Simulation summary

According to HSE03, a sheet of CuTe (copper monotelluride) has a theoretical band gap of 0.00 eV. According to PBE0@PBE, a sheet of AlSe (on the lattice of GaSe) has a theoretical band gap of 3.33 eV. At the WC level, YSc2In2N5 [P-1] shows a theoretical band gap of 1.42 eV. According to DFT (PBEsol), BiInO3 (bismuth indate) [R-3] has a theoretical band gap of 1.57 eV. At the PBE0@PBE level, ZrSi2O6 [C222] shows a theoretical band gap of 7.55 eV. At the rev-vdW-DF2 level, Pd3P2S8 (palladium thiophosphate) [P-3m1] (uniaxial strain ε = -1.5% along [1-100]) shows a theoretical band gap of 1.25 eV. Measurements on unstrained Pd3P2S8 (P-3m1) find an optical gap of 2.2 eV (approximate value). At the r2SCAN+rVV10 level, CdCl2-type nickel(II) chloride shows a theoretical band gap of 2.13 eV. Experiment gives it a band gap of 4.7 eV (single crystal, 100 K, photoconductivity). According to HSE06@PBE, a sheet of SnPbSSe (both in-plane lattice constants changed by -1.5%) has a theoretical band gap of 1.60 eV. At the HSE03 level, a sheet of BiAsSeTe2 shows a theoretical band gap of 1.04 eV. According to DFT (PBE), CaTiO3 (calcium titanate) [Amm2] has a theoretical band gap of 2.34 eV. Experimentally, CaTiO3 (Pnma) has a band gap of 3.4 eV. At the HSEsol level, Ca2OF2 [Cmmm] (under an applied pressure of 4.5 GPa) shows a theoretical band gap of 4.53 eV. At the DFT-LDA level, tungsten niobium carbide (W2NbC3) [P-3m1] (cell parameters taken from Ta2NbC3) shows a theoretical band gap of 0.00 eV.